Simulation summary

| crystal | space group | case | theory | cell volume per atom [Å^3/atom] | expt. |
|---|---|---|---|---|---|
| potassium bismuth disulfide | R3m | at p = 3 GPa | optB88-vdW | 26.3 | KBiS2 (R-3m) at ambient pressure: volume 27.18 Å³/atom (293 K, diffraction) |
| ordered Sc0.25Al0.75N | Amm2 | at p = 10 GPa | DFT (PBEsol) | 10.9 | - |
| CuAsN2 | I-42d | - | GAM | 11.8 | - |
| Pt3Cd | P-6m2 | - | DFT (PBEsol) | 15.8 | - |
| PdAuAgCu | I-4m2 | - | hybrid DFT (HSE06) | 15.6 | - |
| Ir2Si3Ge | Pm | - | HSE12s | 15.6 | - |
| MgV2Te4 | C2/m | - | DFT (LDA) | 24.5 | - |
| ordered LaP0.5Sb0.5 | P4/mmm | - | DFT (r2SCAN) | 31.7 | - |
| ordered Mg0.25Cd0.75Se | P3m1 | - | PET-OMat-S (machine-learned potential) | 29.2 | - |
| wurtzite zinc telluride | P63mc | under uniaxial strain of +1.5% in the [0001] direction | DFT (r2SCAN) | 28.8 | unstrained ZnTe (P63mc): volume 27.59 Å³/atom (diffraction) |
| Zn3GaO4 | I-42m | - | SevenNet-0 (machine-learned potential) | 12.9 | - |
| Ga3B2As4Sb | Cm | - | HISS | 19.5 | - |